FeNiP (P4/nmm) was studied in DFT (r2SCAN), where its Im ε_inter at ħω = 3 eV equals 14 and its Im ε_inter at ħω = 5 eV equals 9.2.
BaCo2(AsO4)2 (P-1) was studied in r²SCAN+U, where its spacing between the uppermost valence band and the next one of like spin equals 0.01 eV.
K2ZrTe3 (P21/c) was studied in r²SCAN+rVV10, where its valence-band separation E_v1 − E_v2 equals 0.00 eV.
Within DFT (r2SCAN), Co2Ni4Rh3 (P-1) is found to have an electron occupation of the 3d subshell per cobalt atom of 7.6, a Co 3d-band center vs. E_F (occupied states) of -2.88 eV, an electron occupation of the 3d subshell per nickel atom of 8.8, a Ni 3d-band center vs. E_F (occupied states) of -2.28 eV, an electron occupation of the 4d subshell per rhodium atom of 8.3 and a Rh 4d-band center vs. E_F (occupied states) of -3.21 eV.
Within r²SCAN+rVV10, Y6AuSb2 (P-62m) is found to have a volume per atom of 28 Å3/atom.
Within DFT (r2SCAN), Ti2Zn5Al (Pbam) is found to have an unscreened Drude ħω_p of 3.95 eV, an unscreened plasma energy (minimum over polarisation directions) of 3.76 eV, a lowest volume plasmon energy E_p of 14.49 eV, a solar absorptance at zero transmittance of 47 %, a daylight transmittance of a 10 nm film of 30 % and a hyperbolic bandwidth of 0.00 eV.
Within DFT (r2SCAN), LaMn2Rh3 (P6/mmm) is found to have an ω_p of 3.15 eV, a v_F,rms of 3.28 ×10⁵ m/s, a ρλ of 17.9 ×10⁻¹⁶ Ω m², a lowest free-carrier plasma energy of 2.74 eV, a max. plasma freq. of 3.85 eV and a figure of merit ρλ along the optimal transport axis of 12.9 ×10⁻¹⁶ Ω m².
Tl2SeBr2Cl4 (I4/mmm) was studied in r²SCAN + SOC, where its SOC-induced valence-band spin splitting equals 0.00 meV, its spin-splitting parameter α of the valence band equals 0.00 eV Å, its spin splitting Δ_CB equals 0.00 meV and its linear spin-splitting coefficient of the conduction band equals 0.00 eV Å.
Within DFT (r2SCAN), ordered W0.5Mo0.5 (P21/m) is found to have an unscreened Drude ħω_p of 7.82 eV, an unscreened plasma energy (minimum over polarisation directions) of 7.73 eV, a lowest volume plasmon energy E_p of 10.84 eV, a solar absorptance at zero transmittance of 36 %, a daylight transmittance of a 10 nm film of 15 % and a hyperbolic bandwidth of 0.00 eV.
Within DFT (r2SCAN), YNiCuAl (R3m) is found to have an average net Bader charge per Y atom of 1.67 e, an average net Bader charge per Ni atom of -1.76 e, an average net Bader charge per Cu atom of -1.26 e and an average net Bader charge per Al atom of 1.36 e.
Within DFT (r2SCAN), AgAsS (Pnma) is found to have a zz component of the S electric-field-gradient tensor in its principal axis system of 16.4 ×10²¹ V/m², a quadrupole asymmetry parameter for sulfur of 0.24, a magnitude of the S quadrupole coupling constant of 27.4 MHz and a frequency of the uppermost S NQR line of 13.9 MHz.
Within DFT (r2SCAN), Ca2Ni3RhGa4 (P-4m2) is found to have an Im ε_inter at ħω = 3 eV of 8.2 and an Im ε_inter at ħω = 5 eV of 5.0.
B1 ThSb was studied in r²SCAN+rVV10, where its B_0 equals 87 GPa. As measured, ThSb (Fm-3m) has a bulk modulus of 84 GPa (high-pressure X-ray diffraction).
Within r²SCAN+rVV10, ordered Ba3PBr1.5Cl0.5 (C2/m) is found to have an average Bader volume of Ba of 30.2 Å³, an average Bader volume of P of 42.3 Å³, an average Bader volume of Br of 40.8 Å³ and an average Bader volume of Cl of 33.0 Å³.
cryolite-type Na3NiF6 was studied in r²SCAN+U, where its C46 equals -2.6 GPa.
YNiIr2Si2 (Imma) was studied in DFT (r2SCAN), where its average Bader volume of Y equals 14.3 Å³, its average Bader volume of Ni equals 12.7 Å³, its average Bader volume of Ir equals 21.3 Å³ and its average Bader volume of Si equals 10.7 Å³.
Within r²SCAN+rVV10, Ba2Hf3S8 (C2/m) is found to have a hole effective mass along [010] of 1.1 mₑ, an effective mass of holes at 3° to the c-axis of 1.5 mₑ and a hole effective mass at 3° from the normal to the bc plane of 11 mₑ.
K5Np2F12 (C2/m) was studied in DFT (r2SCAN), where its total magnetic moment per atom equals 0.4 μ_B/atom.
Ag3CuBr6 (P21/c) was studied in r²SCAN+rVV10, where its nearest-neighbour Cu–Br distance equals 2.43 Å and its nearest-neighbour Ag–Br distance equals 2.62 Å.
Within DFT (r2SCAN), HoCoSi2 (Cmcm) is found to have an Im ε_inter at ħω = 0.5 eV of 43, an Im ε_inter at ħω = 0.75 eV of 33, an Im ε_inter at ħω = 1 eV of 21, an Im ε_inter at ħω = 1.25 eV of 16, an Im ε_inter at ħω = 1.5 eV of 15 and an Im ε_inter at ħω = 2 eV of 10.
Within DFT (r2SCAN), K3NpO2F5 (I41/amd) is found to have a volume per atom of 17 Å3/atom. Measurements on K3NpO2F5 (I41/a) find a volume of 17.12 Å³/atom (diffraction).
CaNb2O6 (Pbam) was studied in r²SCAN + SOC, where its SOC-induced valence-band spin splitting equals 0.00 meV, its spin-splitting parameter α of the valence band equals 0.00 eV Å, its spin splitting Δ_CB equals 0.00 meV and its linear spin-splitting coefficient of the conduction band equals 0.00 eV Å.
Fe4RhPd4 (I4/mmm) was studied in DFT (r2SCAN), where its unscreened Drude ħω_p equals 5.55 eV, its unscreened plasma energy (minimum over polarisation directions) equals 5.39 eV, its localised surface plasmon Q factor (−ε_1/ε_2) for 633 nm light equals 0.17, its solar absorptance at zero transmittance equals 34 %, its daylight transmittance of a 10 nm film equals 15 % and its hyperbolic bandwidth equals 0.00 eV.
Within DFT (r2SCAN), Ni2ZnAl (P4/mmm) is found to have an electron occupation of the 3d subshell per nickel atom of 9.0, a Ni 3d-band center vs. E_F (occupied states) of -2.13 eV, an electron occupation of the 3d subshell per zinc atom of 10, a Zn 3d-band center vs. E_F (occupied states) of -7.53 eV, an electron occupation of the 3p subshell per aluminum atom of 2.6 and an Al 3p-band center vs. E_F (occupied states) of -4.52 eV.